Computed values

r2SCAN+D3(BJ)-ATM predicts that thortveitite (Sc$_{2}$Si$_{2}$O$_{7}$) (C2/m) (ε_[001] = +1%, uniaxial) has a volume per atom of 11.5 Å^3/atom. In the lab, unstrained Sc2Si2O7 (C2/m) shows a volume of 11.47 Å³/atom (diffraction).

DFT (PBEsol) predicts that MgLiSeCl (R3m) has a frequency of the lowest Γ-point optical mode (negative values denote imaginary frequencies) of 64.71 1/cm, a lattice thermal conductivity (κ$_{xx}$ + κ$_{yy}$ + κ$_{zz}$)/3 at 300 K of 4.954 W/m-K, a κ$_{ph}$(300 K) perpendicular to the c axis of 5.514 W/m-K, a phonon thermal conductivity along the c-axis at 300 K of 3.834 W/m-K, a lattice thermal conductivity (κ$_{xx}$ + κ$_{yy}$ + κ$_{zz}$)/3 at 300 K with one isotope per element of 5.079 W/m-K and a relative permittivity ε$_{r}$ (electronic contribution, averaged over directions) of 3.539.